We ran DFT-PBE on MgF2 (Pnma) and found that its energy of formation is -3.5 eV/atom. Experiment gives MgF2 (P42/mnm) a formation enthalpy of -1124 kJ/mol, or -3.883 eV/atom (quoted CODATA key value). We ran r²SCAN+rVV10 on monoclinic Ag$_2$Hg$_3$Pd$_7$Te$_4$ (P2/m) and found that its energy of formation is -0.2 eV/atom. When orthorhombic Ba$_2$Cu$_3$O$_5$ (Imm2) is calculated with DFT (r2SCAN), the net moment is 0.0 μB/atom. When C15 Co$_2$Sc is calculated with DFT (r2SCAN), the energy of formation is -0.3 eV/atom. Measurements on it find a formation enthalpy of -97.49 kJ/mol (powder, direct synthesis calorimetry). When monoclinic Ag$_9$FeO$_{10}$ (C2/m) is calculated with r²SCAN+U, the volume is 13 Å³/atom. We ran DFT (r2SCAN) on LuMg3N3 (P63/mmc) and found that its calculated band gap is 2.6 eV. When rhombohedral Cl$_6$EuNa$_3$ (R$\bar{3}$) is calculated with DFT (r2SCAN) (remark: the magnetic order is undecided), the largest atomic moment is 6.14 μB, the magnetisation is 0.26 T and the lead of parallel spins over the best other order is 0.0 meV per magnetic atom. When RhPd8Al (Cmmm) is calculated with DFT-PBE, the energy of formation is -0.2 eV/atom. When U5Co9B4 (P6/mmm) is calculated with DFT (r2SCAN) (remark: the magnetic order is undecided), the largest atomic moment is 1.64 μB, the magnetisation is 0.00 T and the size of the spin polarisation at Fermi level is 0.0 %. When monoclinic CrH$_4$Na (P2$_1$/c) is calculated with DFT (r2SCAN), the volume is 10 Å³/atom. When LaRh2As2 (P4/nmm) (no spin) is calculated with DFT (r2SCAN), the volume is 19 Å³/atom. We ran DFT (r2SCAN) on NaCaVO4 (Cmcm) and found that its density is 3.05 g/cm³, its energy above competing phases is 13 meV/atom and its cohesive energy is 5.59 eV/atom.